Computed values

* Ba3 Ge4 Mg4 (I4/mmm), pH: 7: a Pourbaix diagram (r²SCAN, with tabulated energies of ions and oxides) Pourbaix decomposition energy at pH 7 and 1.23 V 5.95 eV per atom, dissolved plus gaseous atom fraction on an O- and H-free basis (pH = 7, E = 1.23 V) 100 %, volume ratio of oxygen-containing solid products to the parent phase at pH 7 and 1.23 V 0.0
* Li2CuAl (F-43m), pH: 7: a Pourbaix diagram (r²SCAN, with tabulated energies of ions and oxides) Pourbaix decomposition energy at pH 7 and 1.23 V 4.33 eV per atom, dissolved plus gaseous atom fraction on an O- and H-free basis (pH = 7, E = 1.23 V) 50 %, volume ratio of oxygen-containing solid products to the parent phase at pH 7 and 1.23 V 1.3
* La2 O12 W3 (C2/c), pH: 7: a Pourbaix diagram (r²SCAN, with tabulated energies of ions and oxides) Pourbaix decomposition energy at pH 7 and 1.23 V 0.02 eV per atom, dissolved plus gaseous atom fraction on an O- and H-free basis (pH = 7, E = 1.23 V) 100 %, volume ratio of oxygen-containing solid products to the parent phase at pH 7 and 1.23 V 0.0
* Cu12 Li18 P13 (R3), pH: 7: a Pourbaix diagram (r²SCAN, with tabulated energies of ions and oxides) Pourbaix decomposition energy at pH 7 and 1.23 V 4.29 eV per atom, dissolved plus gaseous atom fraction on an O- and H-free basis (pH = 7, E = 1.23 V) 72 %, volume ratio of oxygen-containing solid products to the parent phase at pH 7 and 1.23 V 0.4
* Cd1 Te1 Zr2 (Fm$\bar{3}$m), pH: 7: a Pourbaix diagram (r²SCAN+rVV10, with tabulated energies of ions and oxides) Pourbaix decomposition energy at pH 7 and 1.23 V 6.77 eV per atom, dissolved plus gaseous atom fraction on an O- and H-free basis (pH = 7, E = 1.23 V) 17 %, volume ratio of oxygen-containing solid products to the parent phase at pH 7 and 1.23 V 1.3
* Rb3Au7 (Cmmm), pH: 7: a Pourbaix diagram (r²SCAN, with tabulated energies of ions and oxides) Pourbaix decomposition energy at pH 7 and 1.23 V 0.92 eV per atom, dissolved plus gaseous atom fraction on an O- and H-free basis (pH = 7, E = 1.23 V) 30 %, volume ratio of oxygen-containing solid products to the parent phase at pH 7 and 1.23 V 0.0
* Bi2 Li3 Pd2 (R3m), pH: 7: a Pourbaix diagram (r²SCAN, with tabulated energies of ions and oxides) Pourbaix decomposition energy at pH 7 and 1.23 V 2.36 eV per atom, dissolved plus gaseous atom fraction on an O- and H-free basis (pH = 7, E = 1.23 V) 43 %, volume ratio of oxygen-containing solid products to the parent phase at pH 7 and 1.23 V 1.0
* Cu1 Mg3 Zn5 (P$\bar{3}$m1), pH: 7: a Pourbaix diagram (r²SCAN, with tabulated energies of ions and oxides) Pourbaix decomposition energy at pH 7 and 1.23 V 4.15 eV per atom, dissolved plus gaseous atom fraction on an O- and H-free basis (pH = 7, E = 1.23 V) 89 %, volume ratio of oxygen-containing solid products to the parent phase at pH 7 and 1.23 V 0.2
* Hg2 In1 Mg3 (Pmma), pH: 7: a Pourbaix diagram (r²SCAN, with tabulated energies of ions and oxides) Pourbaix decomposition energy at pH 7 and 1.23 V 4.14 eV per atom, dissolved plus gaseous atom fraction on an O- and H-free basis (pH = 7, E = 1.23 V) 83 %, volume ratio of oxygen-containing solid products to the parent phase at pH 7 and 1.23 V 0.5
* Br1 La1 Se1 (Pnma), pH: 7: a Pourbaix diagram (r²SCAN+rVV10, with tabulated energies of ions and oxides) Pourbaix decomposition energy at pH 7 and 1.23 V 2.39 eV per atom, dissolved plus gaseous atom fraction on an O- and H-free basis (pH = 7, E = 1.23 V) 100 %, volume ratio of oxygen-containing solid products to the parent phase at pH 7 and 1.23 V 0.0
* Ag1 Lu1 Pt1 Y1 (F$\bar{4}$3m), pH: 7: a Pourbaix diagram (r²SCAN, with tabulated energies of ions and oxides) Pourbaix decomposition energy at pH 7 and 1.23 V 4.48 eV per atom, dissolved plus gaseous atom fraction on an O- and H-free basis (pH = 7, E = 1.23 V) 50 %, volume ratio of oxygen-containing solid products to the parent phase at pH 7 and 1.23 V 0.8
* Hf1 S5 Se1 Zr1 (Pm), pH: 7: a Pourbaix diagram (r²SCAN+rVV10, with tabulated energies of ions and oxides) Pourbaix decomposition energy at pH 7 and 1.23 V 5.82 eV per atom, dissolved plus gaseous atom fraction on an O- and H-free basis (pH = 7, E = 1.23 V) 75 %, volume ratio of oxygen-containing solid products to the parent phase at pH 7 and 1.23 V 0.4